Within PET-OMat-S (machine-learned potential), monoclinic MnCoPtNi₆ (#8) is found to have an aggregate shear-wave velocity V_S of 2.845 km/s and a θ_D^el of 415.8 K.

Within DFT-r2SCAN, rhombohedral silver arsenate (#161) is found to have an average volume per atom of 14.5 A^3/atom. Measurements on Ag3AsO4 (P-43n) find a volume of 14.31 Å³/atom (diffraction).

Within r²SCAN+rVV10, vanadium incorporated on the W sublattice in monoclinic strontium cobalt tungstate (substituted fraction x = 1/4) is found to have a theoretical ε(lowest unoccupied) − ε(highest occupied) of 0.000 eV.

Within DFT-HSE06, tetragonal FePt₅Zn₄ (#123) is found to have a theoretical energy gap of 0.00 eV.